IrCo₃GeSi₃ (R3) by PBEsol => elastic constant C44 98.67 GPa, Poisson's ratio (Hill average) 0.315, longitudinal speed of sound in a polycrystal 6.240 km/s, transverse speed of sound in a polycrystal 3.241 km/s, elastic Debye temperature 476.8 K
K₂PdSe₂ (Immm) by LAK => computed smallest direct gap 1.828 eV
Be2ZnCdS4 (Pc), on the lattice of Be2ZnCdSe4 by SevenNet-0 (machine-learned potential) (remark: without LO-TO splitting) => highest zone-center phonon frequency 479 cm-1
VNb₂N₃ (Cm), cell parameters taken from TaNb₂N₃ by HISS => density of states within about 0.2 eV of the Fermi level 0.036 states/eV per atom
MnPdO₄ (P-1) by rVV10 => largest spin moment on one atom 2.507 μB
Rb₂AuAgSe₂ (C2/m) by PBEsol => volume 35.3 Å³/atom
W₂Al (I4/mmm) by LDA => volume 15.1 Å³/atom
CoCu₂SiSe₄ (I-42m) by HSE06 (remark: not the ground state) => net magnetic moment 0.38 μB/atom
TaHfS₃Se (P3m1), cell parameters taken from VHfS₃Se by MGGAC => density of states within about 0.2 eV of the Fermi level 0.387 states/eV per atom
Ag₂Cu (I4/mcm) by vdW-DF-C09 => formation energy 0.13 eV/atom
ferroelectric LiNbO3 (R3c), +1% biaxial strain in the (11-20) plane by HSE06 => volume 10.7 Å³/atom; vs lab value: unstrained LiNbO3 (R3c): volume 10.61 Å³/atom (293 K, diffraction)
InAl₂As₂P (P3m1) by SevenNet-0 (machine-learned potential) => volume 24.4 Å³/atom
HgCdSTe (P3m1) by HSE06 => volume 30.3 Å³/atom
CsAuMgTe2 (Cmme) by r²SCAN => formation energy -0.93 eV/atom
IrZnCuGa (F-43m) by r2SCAN+rVV10+SOC => formation energy -0.12 eV/atom
Mg3CdS4 (P-4m2) by PBE0-1/3 => computed band gap 4.95 eV
BaO₃ (Aea2), at 2.5 gigapascals by r²SCAN => computed band gap 3.17 eV
AlS (Pnnm) by r²SCAN (remark: without LO-TO splitting) => highest zone-center phonon frequency 505 cm-1
SrAuSi (P6₃/mmc) by HISS (remark: without LO-TO splitting) => highest zone-center phonon frequency 290 cm-1
ZnSbInS₄ (Imma) by HSE06 => computed smallest direct gap 2.234 eV
CO₂ (Pna2₁) by PBEsol => bulk modulus 138 GPa; vs lab value: CO2 (Pa-3): bulk modulus 6.35 GPa (150 K, adiabatic)
MgIr₂Sn₂ (P-3m1) by MS0 => formation energy -0.33 eV/atom
LaCuSi (P-6m2), cell parameters taken from LaZnSi by LDA => computed band gap 0.00 eV
HfScCoNi (Amm2) by r2SCAN+rVV10 => density of states within about 0.2 eV of the Fermi level 0.740 states/eV per atom, mean Fermi velocity 3.175 10⁵ m/s